Calculated properties

r²SCAN+rVV10, averaged at 300 K gives SnKAs (P6_3mc) a ⟨m_h*⟩ of 0.41 mₑ.
PBE predicts that Pb3HgPt2 (P-6m2) has a formation enthalpy of -0.13 eV/atom.
anisotropic Eliashberg theory in PBEsol gives CaTaN2 (R-3m) a critical temperature within the anisotropic Migdal–Eliashberg formalism of 11.4 K.
r2SCAN gives SnZnK7Rb (Pbcm) a maximum on-site magnetic moment of 0.03 μ_B.
G0W0 from r²SCAN gives GaSnO(BO3) (Pmc21) (gap: G0W0) a calculated smallest direct gap from G₀W₀, neglecting the electron–hole interaction of 4.75 eV.
r2SCAN predicts that Au2MgLi (Fm-3m) has a formation enthalpy of -0.58 eV/atom.
r2SCAN gives TaUFrO6 (P2/c) a modulus of rigidity of 62 GPa and a Young's modulus E of 153 GPa.
r²SCAN+rVV10 gives N3H20Si4Cl3 (P2) a density of 1.42 g/cm³, an energy relative to the most stable decomposition products of 33 meV atom⁻¹ and a cohesive energy per atom of 3.21 eV/atom.
PBEsol, quasi-harmonic to first order predicts that Sn4Ni8ScTm3 (Pm-3m) has an average linear thermal expansion coefficient at room temperature (PBEsol) of 16.1 10⁻⁶/K, a PBEsol mean coefficient of linear thermal expansion (CLTE) between 300 and 1000 K of 16.6 10⁻⁶/K, a Grüneisen γ (PBEsol, 300 K) of 2.44 and a (∂P/∂T)_V at room temperature from PBEsol of 6.35 MPa/K.
r2SCAN predicts that Al2ScB6 (P6/mmm) has a calculated VBM–CBM gap of 0.00 eV.
r²SCAN with independent particles and HSE06's gap, where absorption reaches 1 per μm predicts that Hg6(PF6)Te4F3 (P1) (remark: 0.54 eV above the gap) has a photon energy at which the absorption coefficient reaches 1 μm⁻¹ of 3.92 eV.
Boltzmann equation in r²SCAN+rVV10 predicts that RbMgBi (P4/nmm) has a r²SCAN+rVV10 κ_l,avg at room temperature of 3.29 W m⁻¹ K⁻¹.
isotropic Eliashberg theory in PBEsol gives Ru2HfSc (Fm-3m) a superconducting transition temperature from isotropic Eliashberg theory of 0.0 K.
r2SCAN gives Ti2Mg2C (R-3m) a density of 3.11 g/cm³, an energy relative to the most stable decomposition products of 8 meV atom⁻¹, a cohesive energy per atom of 4.52 eV/atom and a DOS at E_F of 0.44 per eV per atom.
the Bethe-Salpeter equation (on r²SCAN's bands) predicts that VLiRb2O4 (Cc) (gap: HSE06) has a BSE binding energy of the lowest singlet exciton of 2.749 eV, a first bright exciton energy above S_1 of 356 meV, an E(first non-dark singlet) − E(S_1) of 356 meV, a total oscillator strength f_tot of the first bright exciton of 0.17 per nm³, an oscillator strength of the first bright exciton along its strongest polarization direction of 0.5 per nm³ and an exciton singlet–triplet splitting of 326.7 meV.
r²SCAN+rVV10 gives SnSr3I8 (R-3m) a density of 4.38 g/cm³, an energy relative to the most stable decomposition products of 16 meV atom⁻¹ and a cohesive energy per atom of 3.32 eV/atom.
PBEsol, at 300 K with vibrations predicts that B20 nickel monosilicide (P2_13) has an atomic volume at room temperature with phonon contributions (PBEsol) of 11.30 Å³ per atom. Measurements on NiSi (Pnma) find a volume of 12.10 Å³/atom (diffraction).
r2SCAN gives pyrochlore Ta2Sn2O7 a density of 7.87 g/cm³ and a cohesive energy per atom of 6.21 eV/atom. Experimentally, it has a density of 8.33 g/cm³ (sukulaite, synthetic).
r2SCAN predicts that Al2RuRe8Si3 (P4/mmm) (spin-paired calculation) has a cell volume per atom of 13.6 Å³ per atom.
an optimally tuned hybrid (PBE-based) gives AgKO (I4/mmm) an optimally tuned short-range exact-exchange fraction of 21.2 % and a Wannier spread Ω of the orbital used for tuning of 1.18 Å².
PBEsol gives ReTaSr2O6 (Fm-3m) (wavelength: 633, thickness: 10) a minimum ħω_p over polarizations of 3.91 eV, an optical transmission window width above the lowest-energy plasmon of 0.21 eV, a power reflection coefficient at 633 nm of 55 %, a localized surface plasmon resonance quality factor −ε_1/ε_2 at 633 nm of 0.39, a CIELAB lightness of 76 and an a* of -10.
r²SCAN+rVV10 predicts that GaSrKH6 (F-43m) has a cell volume per atom of 12.1 Å³ per atom.
r²SCAN+rVV10 predicts that Na2GeTe3 (Cmc2_1) has a cell volume per atom of 35.9 Å³ per atom.
r2SCAN predicts that Al2IrRh (P4/mmm) has a spin polarization of the current (negative for minority spin) of 0.0 %.